Calculated properties

With DFT-PBEsol, we obtain for Pd2Tl3 in P-3m1 a density of states within about 0.2 eV of the Fermi level of 0.291 states/eV per atom, a shear modulus (Hill average) of 25.03 GPa, a Young's modulus (Hill average) of 68.21 GPa, an elastic constant C11 of 107.0 GPa, an elastic constant C12 of 70.21 GPa and an elastic constant C13 of 60.68 GPa.
With DFT-PBEsol, we obtain for Ba2SnS4 in P21/m a bulk modulus of 31 GPa.
Calculations on ScNi4Sb in F-43m with PET-OMat-S (machine-learned potential) yield a formation energy of -0.36 eV per atom.
With DFT-HSE06, we obtain for SnGe4Se4Te in R3m a theoretical band gap of 0.42 eV.
Calculations on Zn4SSe2Te in P-4m2 with DFT-r2SCAN yield a static dielectric constant of 9.7.
Calculations on Lu2PtAl3 in R-3m with MACE-MPA-0 (machine-learned potential) yield a lowest optical phonon at the zone centre (negative if imaginary) of 62.66 cm⁻¹.
With HSEsol, we obtain for Hg4Se3S in Amm2 (at 3 GPa) a theoretical smallest direct gap of 0.151 eV.
Calculations on Ta3W5N8 in C2/m with DFT-r2SCAN yield a volume of 10.3 Å³ per atom.
With DFT-PBEsol, we obtain for ReRh2 in Cmcm ((010)-plane biaxial strain: +1%) a volume of 13.9 Å³ per atom.
With SOGGA, we obtain for CoPd3 in P4/mmm a volume of 13.5 Å³ per atom.
With SevenNet-0 (machine-learned potential), we obtain for Ga2Al3P4As in Imm2 a volume of 21.3 Å³ per atom.
Calculations on AlWCN in P3m1 with DFT-PBEsol yield a theoretical band gap of 0.00 eV.
Calculations on Cs2Rb2OIBr in I4mm with DFT (LDA) yield a theoretical band gap of 0.92 eV.
With PET-OMat-S (machine-learned potential), we obtain for Ge5Si in Imm2 a mean lattice thermal conductivity at 300 K of 37.79 W/(m K) and a mean lattice thermal conductivity at 300 K with a single isotope of each element of 42.21 W/(m K).
With HSEsol, we obtain for LaAs2P in Pm a theoretical band gap of 0.00 eV.
Calculations on LaNiO2 in P4/mmm (-1.6% biaxial strain in the (001) plane) with LDA+U (remark: doubtful) yield an energy relative to the unstrained cell of 8.187 meV/atom and a mean in-plane stress, positive in tension of -6.803 GPa.
Calculations on HgHfF6 in R-3 with DFT-r2SCAN (remark: doubtful: it relaxed to a cell whose proportions differ from the given one's by over 8%) yield a hole mass (harmonic mean over directions) of 1.816 m_e, a shear modulus (Hill average) of 10.08 GPa, a Young's modulus (Hill average) of 24.82 GPa, an elastic constant C11 of 24.71 GPa and an elastic constant C12 of 2.11 GPa.
Calculations on Cs3AuBr2 in I4/mmm with rev-vdW-DF2 yield a volume of 48.7 Å³ per atom.
With DFT-HSE06, we obtain for hexagonal tungsten silicide (-0.5% uniaxial strain parallel to [1-100]) a theoretical band gap of 0.48 eV. In experiments on WSi2 (hexagonal, P6222), the band gap is 0.4 eV (film, resistivity vs temperature).
With v2-sregTM, we obtain for In2NAs in P-4m2 (-2.4% biaxial (001) strain at constant perpendicular cell length) a density of states within about 0.2 eV of the Fermi level of 0.194 states/eV per atom and a mean Fermi velocity of 2.975 10⁵ m/s.
Calculations on AlPO4 in P21 (-1.2% biaxial strain in the (001) plane) with HISS yield a theoretical band gap of 8.40 eV. As measured, unstrained AlPO4 (phase not stated) has an optical gap of 8.1 eV.
Calculations on A15 trichromium silicide ((111)-plane biaxial strain: -2%) with PET-OMAD-S (machine-learned potential) yield an energy relative to the unstrained cell of 13.95 meV/atom and a mean in-plane stress, positive in tension of -10.50 GPa.
Calculations on InAl3P2As2 in P3m1 with DFT-r2SCAN yield a theoretical smallest direct gap of 2.114 eV.
With LDA (VWN), we obtain for VMn2Al in Fm-3m (remark: doubtful) a density of states within about 0.2 eV of the Fermi level of 0.908 states/eV per atom, a mean Fermi velocity of 1.746 10⁵ m/s, a spin polarisation near the Fermi level of -88.92 % and a largest spin moment on one atom of 1.542 μB. Experimentally, VMn2Al (Fm-3m) has an ordered moment of 1.5 μB (for Mn, give or take 0.3, by neutron diffraction).